LDA run on Pd (Fm-3m) finished: density of states N(E) averaged over approximately EF ± 0.4 eV = 1.815 states/eV per atom
HSE06 run on Ga4Mn (Im-3m, no. 229), pressure: 2 GPa finished: density of states N(E) averaged over approximately EF ± 0.4 eV = 0.217 states/eV per atom, highest phonon frequency at q = 0 for the cell used in the calculation = 341.2 cm-1, largest atomic spin magnetic moment = 2.855 Bohr magnetons; vs experiment: Ga4Mn (Im-3m): ordered moment 0.8 μB (for Mn, at 1.5 K, by neutron powder diffraction, on a polycrystal)
PBEsol run on Co4Ca2B4ON (Cmmm, no. 65), uniaxial [100] strain of -2.4% finished: density of states N(E) averaged over approximately EF ± 0.4 eV = 0.502 states/eV per atom, strain energy per atom = 6.249 meV per atom, axial stress under uniaxial loading (tensile positive) = -8.569 GPa
MS-B86bl run on NbTaMoC3 (P-3m1, no. 164) finished: density of states N(E) averaged over approximately EF ± 0.4 eV = 0.411 states/eV per atom